β-Ti
functional: PBEsol
cell volume per atom: 16.5 Å³ per atom
observed: volume = 17.68 Å³/atom (298 K, diffraction)

PdNi7Ge7Si (Pm), +0.8% isotropic strain within the (001) plane
functional: PBE
cell volume per atom: 14.0 Å³ per atom

ZrS2 (P2_1/c)
functional: PBEsol
cell volume per atom: 19.8 Å³ per atom

Pb5STe4 (I4/mmm)
functional: PET-OMAD-S (machine-learned potential)
cell volume per atom: 32.0 Å³ per atom

β-Lu2Si2O7
functional: PET-MAD-S 1.6 (machine-learned potential)
cell volume per atom: 12.5 Å³ per atom
observed: volume = 12.51 Å³/atom (293 K, diffraction)

CrB-type SrSi (Cmcm), -1.2% isotropic strain within the (100) plane
functional: PBE
cell volume per atom: 27.3 Å³ per atom
observed: unstrained SrSi (Cmcm): volume = 27.64 Å³/atom (diffraction)

Ge2O3H2 (R-3)
functional: r2SCAN+D3(BJ)
cell volume per atom: 12.9 Å³ per atom

IrPt3Ge2Si2 (Pm)
functional: vdW-DF-cx
cell volume per atom: 15.6 Å³ per atom

NiAl2B6 (R-3m)
functional: r2SCAN
cell volume per atom: 8.2 Å³ per atom

NbMoSSe3 (P3m1), uniaxially strained by +2% along [1-100]
functional: PBE+D3(BJ)
cell volume per atom: 19.9 Å³ per atom

anduoite (RuAs2), uniaxially strained by +1% along [010]
functional: WC
cell volume per atom: 17.1 Å³ per atom
observed: unstrained RuAs2 (Pnnm): volume = 16.61 Å³/atom (diffraction)

Ta2WCN2 (Amm2), uniaxially strained by -3% along [010]
functional: PBE
cell volume per atom: 11.4 Å³ per atom